With DFT (r2SCAN), we obtain for K2NiP2 in Cmcm a strongest infrared line of 475 cm-1, a strongest infrared line's intensity of 121 km/mol, a total infrared intensity of 606 km/mol and a highest polar longitudinal frequency of 485 cm-1.
With r2SCAN+U, we obtain for Cr2F5 in C2/c (at 300 K) a lattice thermal conductivity within one 100 nm grain (a) of 2.0 W/(m K), a lattice thermal conductivity within one 100 nm grain (b) of 4.1 W/(m K) and a lattice thermal conductivity within one 100 nm grain (c) of 4.0 W/(m K).
With r2SCAN + spin-orbit coupling, we obtain for holes in Cr2MoSi6 in #21 (remark: The undoped crystal's own electrons and holes change the coefficient by 10 μV/K or more up to 10¹⁹ per cm³ at 600 K and up to 10²⁰ at 900 K, and the second set's often at heavier doping and lower temperature too. Those values hang on the gap, and on giving electrons and holes the same relaxation time. HSE06 gives these bands a gap of 1.10 eV) a Seebeck coefficient at 300 K (doping 1e+18 per cm³) of 533 μV/K, a Seebeck coefficient at 300 K (doping 1e+19 per cm³) of 338 μV/K, a Seebeck coefficient at 300 K (doping 1e+20 per cm³) of 162 μV/K and a Seebeck coefficient at 300 K (doping 1e+21 per cm³) of 71 μV/K.
Calculations on Hf5Ge3 in #193 with PBEsol + spin-orbit coupling yield a phonon energy below which half of the resistivity at 77 K lies of 12 meV.
With DFT (r2SCAN), we obtain for LaSr2F7 in #156 an electronic permittivity of 2.42, an ionic permittivity of 8.96, a refractive index of 1.56, a birefringence of 0.020, a reflectance below the gap of 0.047 and an electronic polarisability of 11.4 Å³ per formula unit.
Calculations on Bi3RbS5 in #62 (evaluated at temperature T = 300 K) with r2SCAN+rVV10 yield a frequency below which heat is carried in 100 nm grains (50%) of 33 cm-1 and a frequency below which heat is carried in 100 nm grains (90%) of 145 cm-1.
Calculations on orthorhombic PuBaO3 with DFT (r2SCAN) yield an energy above hull of 0.0 meV/atom, a cohesive energy of 6.10 eV/atom, a density of 8.47 g/cm³ and a formation energy with spin-orbit coupling of -3.372 eV/atom. In experiments on it, the formation enthalpy is -1661 kJ/mol (a second-law value, by Knudsen-cell mass spectrometry). In experiments on PuBaO3 (perovskite type), the density is 8.385 g/cm³ (X-ray cell volume).
With r2SCAN + spin-orbit coupling, we obtain for holes in β-TeI in C2/m (remark: The undoped crystal's own electrons and holes change the coefficient by 10 μV/K or more up to 10¹⁸ per cm³ at 600 K and up to 10¹⁹ at 900 K, and the second set's often at heavier doping and lower temperature too. Those values, of which some even have their sign reversed, hang on the gap, and on giving electrons and holes the same relaxation time. r2SCAN usually makes a gap too narrow. HSE06 gives these bands a gap of 1.11 eV) a Seebeck coefficient at 600 K (doping 1e+18 per cm³) of 622 μV/K, a Seebeck coefficient at 600 K (doping 1e+19 per cm³) of 481 μV/K, a Seebeck coefficient at 600 K (doping 1e+20 per cm³) of 286 μV/K and a Seebeck coefficient at 600 K (doping 1e+21 per cm³) of 110 μV/K.
With DFT (r2SCAN), we obtain for Nb3O7F in Cm (remark: without LO-TO splitting) a highest zone-center phonon of 861 cm-1.
Calculations on LiSrPO4 in P61 with DFT (r2SCAN) yield a refractive indices for light polarised (across c) of 1.615 and a refractive indices for light polarised (along c) of 1.623.
With DFT (r2SCAN), we obtain for VCu3Te3Se in #160 (remark: signs depend on the cell's orientation) a Pockels coefficient (r33) of -0.80 pm/V, a Pockels coefficient (r22) of -0.76 pm/V, a Pockels coefficient (r13) of 0.21 pm/V and a Pockels coefficient (r51) of -0.21 pm/V.
With DFT (r2SCAN), we obtain for SrIrF6 in R-3 a magnetic moment of 0.12 μB/atom.